Computed values

Within DFT-PBEsol, PdAuSn4Sb4 [C222] is found to have a density of states within about 0.2 eV of the Fermi level of 0.477 states/eV per atom. Ni2CoPd [P4/mmm] was studied in DFT-r2SCAN, where its calculated band gap equals 0.00 eV. Ga2SeS [P-6m2] (+2% strain along [1-100], no Poisson relaxation) was studied in GLLB-SC, where its calculated smallest direct gap equals 1.655 eV. Within SevenNet-0 (machine-learned potential), AlB3N4 [Pmm2] (remark: doubtful: it includes the strain energy of another functional's geometry) is found to have a formation energy of -0.90 eV per atom. rock salt ZrN was studied in DFT-PBE, where its density of states within about 0.2 eV of the Fermi level equals 0.338 states/eV per atom and its mean Fermi velocity equals 10.13 10⁵ m/s. Au4Ag2Pd3Sb3 [P3m1] was studied in DFT-PBE, where its density of states within about 0.4 eV of the Fermi level equals 0.504 states/eV per atom. In2Sb2SeTe5 [Cm] was studied in PBE+D3(BJ) (remark: doubtful), where its density of states within about 0.2 eV of the Fermi level equals 0.186 states/eV per atom. Within SCAN, Ca2TiSnO6 [I4/m] is found to have a calculated band gap of 3.82 eV. Mn2AlTaO6 [Fm-3m] (lattice fixed to that of Mg2AlTaO6) was studied in DFT-PBEsol, where its mean electron effective mass equals 0.27 electron masses. AgCu3O2 [R-3m] (external pressure of 4 GPa) was studied in DFT-PBEsol, where its lattice constant a equals 5.499 Å, its density equals 6.918 g/cm³, its mean distance to the nearest neighbour equals 1.872 Å, its shortest distance from Ag to its first shell of neighbours equals 2.144 Å, its longest distance from Ag to its first shell of neighbours equals 2.144 Å and its change in volume equals -3.995 %. Within DFT-PBE, AlLi [P-6m2] (remark: without LO-TO splitting) is found to have a highest zone-center phonon frequency of 405 cm⁻¹. Within DFT-PBE, SnO [F-43m] (remark: doubtful: the cell is unstable against strain in DFT) is found to have an elastic constant C11 of 62.41 GPa, an elastic constant C12 of 57.91 GPa and an elastic constant C44 of -30.74 GPa. Within GW (G0W0 from PBE), SnPtS4 [P-3m1] ((0001) in-plane biaxial strain of +2%) is found to have a calculated band gap of 1.04 eV. HfTaS3Se [P3m1] (-1.5% uniaxial strain parallel to [1-100]) was studied in DFT (LDA), where its calculated band gap equals 0.00 eV. K4HgAs2 [R-3m] was studied in HSE06@PBE, where its calculated band gap equals 1.35 eV. TaSe2 [C2/m] was studied in DFT-r2SCAN, where its density of states within about 0.4 eV of the Fermi level equals 0.371 states/eV per atom. Measurements on HgAl2S4 (I-4) at ambient pressure find a volume of 22.07 Å³/atom (diffraction). HgAl2S4 [I-4] (external pressure of 2 GPa) was studied in DFT-PBEsol, where its volume equals 21.2 Å³ per atom. Within DFT-HSE06, a 2D form of FeCl2 (lattice fixed to that of MgCl2) is found to have a net magnetic moment of 1.33 μB per atom. Within optB88-vdW, RbYAl8 [C2/m] ((010) in-plane biaxial strain of +0.5%) (remark: doubtful) is found to have a density of states within about 0.2 eV of the Fermi level of 0.260 states/eV per atom. Within PW91, In2GaAlS6 [P-6m2] is found to have a formation energy of -0.63 eV per atom. Li2MnTa2O7 [Cmcm] was studied in PBE+U, where its volume equals 11.6 Å³ per atom. Within vdW-DF-C09, SnBr2 [Pnma] ((001) in-plane biaxial strain of -3.6%) is found to have a hole mass (harmonic mean over directions) of 0.594 m_e, an energy relative to the unstrained cell of 8.323 meV/atom and a mean in-plane stress, positive in tension of -1.240 GPa. Cd2SSe [Cm] (-1% biaxial strain in the (100) plane) was studied in DFT-PBE, where its hole mass (harmonic mean over directions) equals 0.245 m_e, its energy relative to the unstrained cell equals 1.234 meV/atom and its mean in-plane stress, positive in tension equals -0.645 GPa. In the lab, TeO2 (P43212) shows a static permittivity of 23.4 (single crystal, 298 K). TeO2 [P43212] was studied in DFT-PBE, where its static dielectric constant equals 24.2.